{"compound": "ordered NbS1.5Se0.5", "space_group": "P-3m1", "system": "P-3m1 order with 5% unlike pairs", "method": "PET-OMat-S (machine-learned potential)", "remark": "doubtful: it includes the strain energy of another functional's geometry", "E_f [eV/atom]": -1.0}
{"compound": "potassium metaniobate", "space_group": "Amm2", "system": "started as Amm2", "method": "PBE", "E_f [eV/atom]": -2.6, "measured": "formation enthalpy -1336 kJ/mol (orthorhombic perovskite, powder, 298 K, oxide melt solution calorimetry with thermochemical cycle)"}
{"compound": "silver monobromide", "space_group": "F-43m", "method": "PET-OMAD-S (machine-learned potential)", "E_f [eV/atom]": -0.4, "measured": "AgBr (Fm-3m): formation enthalpy -100.4 kJ/mol (298.15 K)"}
{"compound": "Ba7V6Al7", "space_group": "P-3m1", "method": "PBE", "E_f [eV/atom]": 0.3}
{"compound": "ordered AlP0.5As0.5", "space_group": "Pmn21", "method": "r2SCAN+rVV10", "E_f [eV/atom]": -0.7}
{"compound": "molybdenum monophosphide", "space_group": "P63/mmc", "method": "PET-MAD-S 1.6 (machine-learned potential)", "E_f [eV/atom]": -0.7}
{"compound": "InBC", "space_group": "P-6m2", "method": "PBE", "E_f [eV/atom]": 0.4}
{"compound": "GdPt2Al3", "space_group": "P6/mmm", "method": "PBE+U", "E_f [eV/atom]": -1.0}
{"compound": "Sr2MoMnO6", "space_group": "P4/mmm", "method": "PBE", "remark": "doubtful: it includes the strain energy of another functional's geometry", "E_f [eV/atom]": -2.4}
{"compound": "CoNiSn2", "space_group": "Pnnm", "method": "MACE-MPA-0 (machine-learned potential)", "E_f [eV/atom]": -0.1}
{"compound": "TiTaRu2", "space_group": "P4/mmm", "method": "r²SCAN", "remark": "doubtful: it includes the strain energy of another functional's geometry", "E_f [eV/atom]": -0.6}
{"compound": "TiNbCo4", "space_group": "Pmma", "method": "r2SCAN+rVV10", "remark": "doubtful: it includes the strain energy of another functional's geometry", "E_f [eV/atom]": -0.1}
{"compound": "MgSn3O4", "space_group": "Cm", "method": "MACE-MPA-0 (machine-learned potential)", "remark": "doubtful: it includes the strain energy of another functional's geometry", "E_f [eV/atom]": -1.5}
{"compound": "SrAl2SnO6", "space_group": "R32", "method": "PBEsol", "remark": "doubtful: it includes the strain energy of another functional's geometry", "E_f [eV/atom]": -2.5}
{"compound": "CuFeV2O7", "space_group": "C2", "method": "PBEsol", "E_f [eV/atom]": -1.9}
{"compound": "2H-Si0.5Ge0.5", "method": "PBEsol", "E_f [eV/atom]": 0.0}
{"compound": "ordered MgS0.5Se0.5", "space_group": "Cm", "method": "PET-OMat-S (machine-learned potential)", "E_f [eV/atom]": -1.3}
{"compound": "AgMoO3", "space_group": "Pm-3m", "method": "WC", "remark": "doubtful: it includes the strain energy of another functional's geometry", "E_f [eV/atom]": -1.4}
{"compound": "bismuth oxyselenide", "space_group": "I4/mmm", "method": "PBEsol", "E_f [eV/atom]": -1.1, "measured": "formation enthalpy -438 kJ/mol (give or take 0.035, at 298 K, from decomposition pressures)"}
{"compound": "CsRbVO3", "space_group": "Cmce", "method": "PBE+U", "E_f [eV/atom]": -2.2}
{"compound": "WReO6", "space_group": "P4/mmm", "method": "PBEsol", "remark": "doubtful: it includes the strain energy of another functional's geometry", "E_f [eV/atom]": -1.9}
{"compound": "TiNb4CN4", "space_group": "C2/m", "method": "PET-OMat-S (machine-learned potential)", "E_f [eV/atom]": -1.0}
{"compound": "Y2Ni3PCl", "space_group": "R3m", "method": "LDA", "remark": "doubtful: it includes the strain energy of another functional's geometry", "E_f [eV/atom]": -0.7}
{"compound": "TaAlCo4", "space_group": "F-43m", "method": "MACE-MPA-0 (machine-learned potential)", "E_f [eV/atom]": -0.3}